1. orthorhombic Pd<sub>3</sub>Cu<sub>3</sub>Sb<sub>2</sub> in Pmm2: PET-OMat-S (machine-learned potential) E<sub>form</sub> -0.20 eV per atom
2. monoclinic GeSi<sub>2</sub>N<sub>4</sub> in Pm, (100) plane strained biaxially by -0.8%: PBE+D3(BJ) calculated band gap 3.54 eV
3. rhombohedral LaAgO<sub>2</sub> in R-3m: GGA-PBE volume 19.7 Å^3/atom
4. Zn2SeTe in P-4m2, +1% uniaxial strain along [110]: PET-MAD-S 1.6+D3(BJ) (machine-learned potential) (remark: without LO-TO splitting) top zone-centre optical mode 202 1/cm
5. TaWCo6 in P-6m2, +2.4% uniaxial strain along [11-20], other dimensions held: EAM (force field) strain energy 1.089 meV atom⁻¹, longitudinal stress in uniaxial tension (+) or compression (−) 1.847 GPa
6. trigonal ordered Al<sub>0.5</sub>Ga<sub>0.5</sub>P in P3m1: LDA CBM effective mass 0.27 m0
7. rock-salt CaO in Fm-3m: PET-OMat-S (machine-learned potential) volume 14.2 Å^3/atom [measured: volume 13.92 Å³/atom (300 K, diffraction)]
8. elpasolite Cs<sub>2</sub>NaYF<sub>6</sub> in Fm-3m: GW (G0W0 from PBE) calculated direct gap E<sub>g</sub>,dir 10.15 eV
9. AlGa3P4 in P-43m, +2.4% biaxial strain in the (001) plane: r²SCAN hole effective mass (harmonic mean over directions) 0.250 m0, strain energy 10.27 meV atom⁻¹, mean in-plane stress (negative in compression) 3.262 GPa
10. rhombohedral ordered Mg<sub>0.5</sub>Zn<sub>0.5</sub>O in R-3m: rigid-ion Morse (force field) energy relative to the Pc phase -94.73 meV atom⁻¹
11. Mn2AlAs3 in P-6m2: GGA-PBE total magnetic moment per atom 0.98 μ_B/atom
12. monoclinic Er<sub>2</sub>La<sub>3</sub>Mn<sub>2</sub> in C2/c: GGA-PBE volume 28.0 Å^3/atom
13. Pb2HfTiO6 in I4/m, -1.6% biaxial strain in the (001) plane: HSE calculated direct gap E<sub>g</sub>,dir 3.469 eV
14. gray selenium (Se), (0001) plane strained biaxially by -1.6%: PBE+D3(BJ) (remark: without LO-TO splitting) top zone-centre optical mode 200 1/cm [measured: unstrained Se (trigonal, P3121): highest zone-centre phonon 237 cm⁻¹ (A1 mode, Raman scattering)]
15. orthorhombic BaCl<sub>2</sub>, (100) plane strained biaxially by -0.75%: GGA-PBE calculated direct gap E<sub>g</sub>,dir 4.977 eV
16. monoclinic YScInN<sub>3</sub> in C2/m, 12 GPa: GGA-PBEsol CBM effective mass 0.39 m0